Compound; Symmetry; Case; Theory; Remark; Result; observed
MnFe2Ga; Fm-3m; (110)-oriented surface, 7.9 Å film; DFT-HSE06; not the ground state; theoretical band gap 0.00 eV; -
SrBiO3; R-3; -; DFT-PBEsol; -; cell volume per atom 15.6 Å³/atom; SrBiO3 (P21/c): volume = 15.38 Å³/atom (diffraction)
fcc PuH2; -; neutral carbon interstitial, 24-atom cell; r2SCAN+SOC; not the ground state; "density of electronic states g(E) within roughly 0.4 eV on either side of the Fermi level 0.830 states/eV per atom; net spin magnetisation per cell 39.4 Bohr magnetons; largest local magnetic moment (spin contribution) 4.835 Bohr magnetons; maximum absolute local orbital moment 1.716 Bohr magnetons"; -
Nb3Ag2; I4/mmm; (110)-oriented surface, 4.7 Å film; DFT-PBEsol; -; γ_surf 1.83 J m⁻²; -
Co6PdNi; P3m1; -; HSEsol; -; theoretical band gap 0.00 eV; -
Hf2TaNbGe2; Immm; -; DFT-PBEsol; -; Debye temperature Θ_D from the average sound velocity 302.0 K; -
WAlO4; Cmmm; tellurium atom occupying a tungsten lattice site, 1 in 4; DFT-PBEsol; -; density of electronic states g(E) within roughly 0.4 eV on either side of the Fermi level 0.196 states/eV per atom; -
Co2Al; Cmmm; (100)-oriented surface, 8.0 Å film; PBEsol+DMFT; -; "maximum PM-phase persistent d-shell moment 1.362 Bohr magnetons; largest unscreened (instantaneous) d-shell local moment 1.788 Bohr magnetons; quasiparticle mass enhancement 2.951"; -
Cs2ThCl6; Fm-3m; -; DFT-HSE06; -; theoretical smallest direct gap 6.618 eV; -
RbCuF3; I4/mcm; -; DFT-PBEsol; -; density of electronic states g(E) within roughly 0.2 eV on either side of the Fermi level 0.261 states/eV per atom; -
PtSnSe; Pca21; (100)-oriented surface, 12.5 Å film; DFT-PBEsol; -; γ_surf 1.06 J m⁻²; -
Nb2W2O11; R-3m; sheet, 2 layers; HSEsol; -; theoretical smallest direct gap 3.730 eV; -
BaSrBiAt; R3m; (11-20)-oriented surface, 10.0 Å film; DFT-HSE06; -; theoretical band gap 1.18 eV; -
V3Ru3Ga2; R3m; (11-20)-oriented surface, 8.4 Å film; DFT-r2SCAN; -; γ_surf 2.41 J m⁻²; -
CsCl-type VMn; -; -; DFT-r2SCAN; -; density of electronic states g(E) within roughly 0.4 eV on either side of the Fermi level 0.389 states/eV per atom; -
A15 Nb3Ge; -; sodium atom occupying a niobium lattice site, 1 in 24; DFT-PBEsol; -; energy of substitution 2.29 eV; -
Sr2Sc4SO7; C2/m; -; MACE-MPA-0 (machine-learned potential); -; E_form -3.26 eV per atom; -
Al8Si; I4/mmm; -; r2SCAN+SOC; -; density of electronic states g(E) within roughly 0.4 eV on either side of the Fermi level 0.381 states/eV per atom; -
Sc3Rh2PdGa3; P-62m; (10-10)-oriented surface, 12.4 Å film; vdW-DF2; doubtful: it includes the strain energy of another functional's geometry; γ_surf 1.25 J m⁻²; -
NbW3; Fm-3m; (110) surface, 4.5 Å film; HSE12s+SOC; -; electron work function 4.56 eV; -
Zr4AsSeS4; Cm; -; HSE12s; -; theoretical band gap 0.00 eV; -
Y6MnSn2; P-62m; (10-10)-oriented surface, 20.9 Å film; DFT-r2SCAN; -; "density of electronic states g(E) within roughly 0.2 eV on either side of the Fermi level 0.651 states/eV per atom; largest local magnetic moment (spin contribution) 4.116 Bohr magnetons"; -
RhPd5; Cmmm; (010)-oriented surface, 17.4 Å film; r2SCAN+D3(BJ)-ATM; -; density of electronic states g(E) within roughly 0.2 eV on either side of the Fermi level 1.911 states/eV per atom; -
MgScIr2Ga2; P-3m1; (11-20)-oriented surface, 8.7 Å film; PET-OMat-S (machine-learned potential); -; γ_surf 1.37 J m⁻²; -
Pb4S3Se; Cmmm; P substituting for S (site 3 of 3), 1 in 12; BEEF-vdW; -; energy of substitution 2.04 eV; -
FePdPt3; Cm; -; DFT-HSE06; -; E_form -0.31 eV per atom; -
TlSe-type InGaTe2; I4/mcm; (100)-oriented surface, 8.3 Å film; HISS; -; theoretical band gap 0.90 eV; -
NbRhNi4; F-43m; neutral Nb vacancy, 24-atom cell; DFT-r2SCAN; -; "density of electronic states g(E) within roughly 0.4 eV on either side of the Fermi level 1.139 states/eV per atom; spin polarization near E_F -46.16 %; largest local magnetic moment (spin contribution) 0.545 Bohr magnetons"; -
BeCd3Te3Se; R3m; -; PET-MAD-S 1.6 (machine-learned potential); -; cell volume per atom 29.9 Å³/atom; -
Ag8Al3Ga3; Pm; -; DFT-HSE06; -; cell volume per atom 17.2 Å³/atom; -
In2Ga2SeTe3; P3m1; neutral selenium vacancy, 32-atom cell, from the pure elements; MS1; doubtful: it includes the strain energy of another functional's geometry; defect formation energy 2.28 eV; -
Ti3S4Se2; P3m1; neutral sulfur vacancy (site 1 of 4), 36-atom cell, from the pure elements; HSE06+D3(BJ); doubtful: it includes the strain energy of another functional's geometry; defect formation energy 3.62 eV; -